Computed values

According to DFT-PBEsol, PbTiO3 in Amm2 has a lowest q = 0 optical phonon frequency ν_opt (minus sign if imaginary) of 54.15 cm^-1, a mean electronic dielectric constant ε∞ of 7.540 and a directionally averaged long-wavelength refractive index of 2.746. As measured, PbTiO3 (P4mm) has an electronic permittivity of 6.25 and a refractive index of 2.668 (ceramic, at 633 nm, 300 K, ellipsometry).

At the DFT-PBE level, Al6Mn6Zr in Immm shows a volume of 14.0 Å³ per atom.

According to RPBE, W3MoO12 in I4mm (at 3 GPa) (remark: doubtful: the gap is so narrow that the bands may be inverted) has an effective mass of electrons of 0.23 m0.

According to DFT-PBE, Sr2Ti2Sb2OF2 in I4/mmm (+0.5% biaxial strain in the (001) plane) has a volume of 20.1 Å³ per atom.

According to PET-MAD-S 1.6+D3(BJ) (machine-learned potential), YInN2 in R3m has a GH of 36.33 GPa, a Young's modulus (Voigt–Reuss–Hill average) of 99.09 GPa, an elastic constant C11 of 191.7 GPa, an elastic constant C12 of 92.39 GPa, an elastic constant C13 of 79.88 GPa and an elastic constant C33 of 203.8 GPa.

At the PET-MAD-S 1.6 (machine-learned potential) level, AgCu2Sn in P3m1 (remark: without LO-TO splitting) shows a highest phonon wavenumber at q = 0 (without LO–TO splitting) of 175 cm^-1.

At the DFT-PBE level, Bi2Li3PS6 in P-3m1 shows a volume of 20.0 Å³ per atom.

At the HSE06@PBE level, Zn2MgO3 in Cmc21 (sheared by +3% between the [010] and [100] axes) shows a computed Eg of 3.56 eV. In the lab, Zn2MgO3 (alloy, P63mc) shows a band gap of 3.99 eV (film, optical transmission).

At the DFT-PBE level, In2TlKC2 in P-6m2 (remark: without LO-TO splitting) shows a highest phonon wavenumber at q = 0 (without LO–TO splitting) of 477 cm^-1.

According to LDA+SOC, CdNiPd2 in Pmm2 (FM spin arrangement) (remark: doubtful) has an electronic density of states near the Fermi level (within about 0.4 eV) of 0.935 states/eV per atom.

According to DFT-PBEsol, Al2Ga2Bi2Se9 in Pbam has a density of 5.459 g/cc, an average distance from each atom to its closest neighbor of 2.471 Å, a unit-cell edge length a of 9.852 Å, a unit-cell edge length b of 10.96 Å, a unit-cell parameter c of 7.445 Å and a first-shell ⟨d⟩ at the Se site of 2.554 Å.

At the DFT (LDA) level, AlPS4 in P-42c shows a volume of 22.2 Å³ per atom. Experimentally, AlPS4 (P222) has a volume of 23.99 Å³/atom (diffraction).

According to Stillinger-Weber (force field), HgCdTe2 in P3m1 (-1% biaxial strain parallel to (0001)) has a lowest q = 0 optical phonon frequency ν_opt (minus sign if imaginary) of 45.38 cm^-1.

At the HSE06@PBE level, a freestanding sheet of HfSSe (+3.2% uniaxial strain along the shortest lattice vector, other dimensions fixed) (remark: doubtful) shows an electron affinity of 4.51 eV.

At the optB88-vdW level, NiPS4 in C2/m (remark: doubtful) shows a volume of 19.4 Å³ per atom.

At the DFT (LDA) level, FeMnIn2O6 in P-6m2 (sheared by +1.12% between the [0001] and [1-100] axes) (remark: doubtful) shows an electronic density of states near the Fermi level (within about 0.2 eV) of 0.099 states/eV per atom and a spin polarization near the Fermi level of -37.84 %.

According to PBE+D3, AlGa2In3P6 in Cm has a computed direct band gap of 1.227 eV.

According to PBE+SOC, TaScC2 in R-3m has an electronic density of states near the Fermi level (within about 0.2 eV) of 0.143 states/eV per atom.

At the DFT (r2SCAN) level, Si4Ge3C in P-43m (-1.5% biaxial strain parallel to (001)) shows a computed Eg of 0.00 eV.

At the DFT (r2SCAN) level, SnSi3O8 in Pmm2 (uniaxial strain ∥ [001]: +2%) shows a computed Eg of 3.66 eV.

At the MACE-MPA-0 (machine-learned potential) level, IrPtRu2Si4 in Pm (remark: without LO-TO splitting) shows a highest phonon wavenumber at q = 0 (without LO–TO splitting) of 403 cm^-1.

At the DFT-PBE level, CdZnSe2 in P3m1 shows a computed Eg of 0.77 eV. In experiments on CdZnSe2 (alloy, F-43m), the band gap is 2.1 eV (experimental value quoted from Adachi's 2009 compilation).

At the CHGNet 0.3.0 (machine-learned potential) level, HgTe in F-43m (in the CdTe lattice) shows a GH of 0.79 GPa, a Young's modulus (Voigt–Reuss–Hill average) of 2.35 GPa, an elastic constant C11 of 29.37 GPa, an elastic constant C12 of 28.06 GPa, an elastic constant C44 of 0.90 GPa and a Hill-averaged Poisson ratio of 0.486. As measured, unstrained HgTe (F-43m) has a shear modulus of 14.6 GPa (290 K, Hill average from single-crystal stiffnesses), a Young's modulus of 39.4 GPa (290 K, Hill average from single-crystal stiffnesses), a C12 of 36.76 GPa (single crystal, 290 K, ultrasonic), a C44 of 20.4 GPa (single crystal, 290 K) and a Poisson's ratio of 0.35 (290 K, Hill average from single-crystal stiffnesses). As measured, unstrained HgTe (zincblende, F-43m) has a C11 of 54.8 GPa (290 K).

At the DFT-PBEsol level, YF3 in P-3m1 (at p = 12 GPa) (remark: without LO-TO splitting) shows a highest phonon wavenumber at q = 0 (without LO–TO splitting) of 523 cm^-1. Measurements on YF3 (Pnma) at ambient pressure find a highest zone-centre phonon of 514 cm⁻¹ (295 K, polarized Raman).